Calculated properties

| Formula | System | Theory | Volume [Å³ per atom] | measured |
|---|---|---|---|---|
| 1T-PdTe2 | +1% uniaxial strain along [11-20] | HSE | 25 | unstrained PdTe2 (P-3m1): volume 23.90 Å³/atom (113 K, diffraction) |